DFT results

Ir2NiSi6 (P-3m1); LDA; formation energy -0.5 eV/atom
MgZnSi2O6 (R3, rhombohedral); PBEsol (remark: doubtful: it includes the strain energy of another functional's geometry); formation energy -2.6 eV/atom
CdZn2S3 (P3m1, trigonal), uniaxially strained by -2.4% along [1-100]; HSE06@PBE; calculated lowest direct band-gap energy E_dir 2.359 eV
TiVO4 (I-4m2), at 8 GPa; PBEsol; magnetization M 0.1 Bohr magnetons per atom
VWN2 (Amm2, orthorhombic), uniaxially strained by +1.5% along [001]; PBE; density of electronic states g(E) within roughly 0.2 eV on either side of the Fermi level 0.497 states/eV per atom
Hf2CoPt3Si4 (P-4m2, tetragonal), (001) plane strained biaxially by +3%; PBE; strain along the (001) plane normal -3.250 %
Na2O (P6_3/mmc, hexagonal); r²SCAN; formation energy -1.2 eV/atom [observed: Na2O (α, cubic): formation enthalpy -418 kJ/mol (298 K)]
Si (C2/m, monoclinic); spline MEAM (force field); cell volume per atom 20 Å³ per atom [observed: Si (Fd-3m): volume 20.02 Å³/atom (diffraction)]